Simulation summary

Calculations on FeCoMnNi (space group Pmmm) (on the lattice of FeCoPtNi) with RPBE yield a calculated band gap of 0.00 eV. Calculations on ordered Hf0.5Zr0.5GeO4 (space group #3) with HSE06@PBE yield a calculated band gap of 5.50 eV. With GW (G₀W₀@LDA), we obtain for Sr2H2ClBr (space group #99) a calculated band gap of 5.98 eV. Calculations on Ti2Ba3O7 (space group #42) (+2% isotropic strain within the (001) plane) with PBEsol yield a calculated band gap of 2.17 eV. Calculations on WZrGe2Si2 (space group #5) (in the TiWGe2Si2 lattice) with rSCAN yield a calculated band gap of 0.00 eV. Calculations on InAlN2 (space group Cm) (+1.5% uniaxial strain along [100]) with HSE06+D3(BJ) yield a calculated band gap of 2.55 eV. When Al0.5In0.5N (alloy, wurtzite, P63mc) is measured, the optical gap is 2.56 eV (film, sputtered on sapphire, degenerate n-type 10^20-10^21 cm-3, Burstein-Moss shifted). With LDA, we obtain for ordered Sn0.25Si0.75 (space group #42) (+5.4% [100]/[001] shear strain) a calculated band gap of 0.00 eV. Calculations on cubic aluminum phosphide (ε_[001] = -1.5%, uniaxial) with HSE06@PBE yield a calculated band gap of 2.15 eV. In the lab, unstrained AlP (F-43m) shows a band gap of 2.5 eV (0 K). Calculations on Hg3Ca2Ge (space group #166) with WC yield a calculated band gap of 0.00 eV. With HSE06@PBE, we obtain for ZnMg2O3 (space group #164) (ε_[0001] = +0.8%, uniaxial) a calculated band gap of 4.94 eV. With PW91, we obtain for silver subfluoride (space group #164) a calculated band gap of 0.00 eV. Measurements on Ag2F (P-3m1) find a band gap of 0 eV (a metal, no gap). With PBE, we obtain for Cd2PbSSe2 (space group #164) a calculated band gap of 0.23 eV. With r²SCANh, we obtain for ordered W0.75Mo0.25S2 (space group #187) a calculated band gap of 1.46 eV. In experiments on W0.75Mo0.25S2 (alloy, P63/mmc), the optical gap is 1.9 eV (1 layer, reflectance contrast at room temperature). With AM05, we obtain for InGaPSb (space group Pmm2) (on the lattice of InGaAsSb) a calculated band gap of 0.00 eV. Calculations on NbWS4 (space group #187) (-1% isotropic strain within the (0001) plane) with GFN1-xTB (tight binding) yield a calculated band gap of 0.00 eV. With r²SCAN, we obtain for LaAgO3 (space group R-3c) (started as R-3c) a calculated band gap of 0.00 eV. Calculations on ordered RuGe0.25Si0.75 (space group #146) with vdW-DF-C09 yield a calculated band gap of 0.18 eV. Calculations on ordered CdS0.5Se0.5 (space group #156) (+0.5% isotropic strain within the (0001) plane) with PBE+D4 yield a calculated band gap of 0.61 eV. Calculations on SnTiSr2O6 (space group #99) with TPSS yield a calculated band gap of 3.27 eV. With GW (G₀W₀@PBE), we obtain for magnesium oxide a calculated band gap of 7.35 eV. Measurements on MgO (Fm-3m) find a band gap of 8.0 eV (rock-salt, approximate value). Calculations on NiAs-type CuSn (space group #194) (ε_[0001] = -4.5%, uniaxial) with LDA yield a calculated band gap of 0.00 eV. Calculations on ordered AlP0.5Sb0.5 (space group #115) with RPBE yield a calculated band gap of 0.70 eV. With PBEsol, we obtain for HfKCsF6 (space group #156) (+1.2% isotropic strain within the (0001) plane) a calculated band gap of 7.17 eV. With rev-vdW-DF2, we obtain for ordered W0.5Mo0.5S1.5Se0.5 (space group #156) a calculated band gap of 0.66 eV.